DFT results

- zinc-blende SiC, -1% biaxial strain in the (111) plane: PET-OMAD-S (machine-learned potential) atomic volume 10.2 Å^3/atom [observed: unstrained SiC (F-43m): volume 10.35 Å³/atom (diffraction)]
- Zr2Pd2InP (I-42d), +2.25% biaxial strain in the (100) plane: GLLB-SC computed bandgap 0.28 eV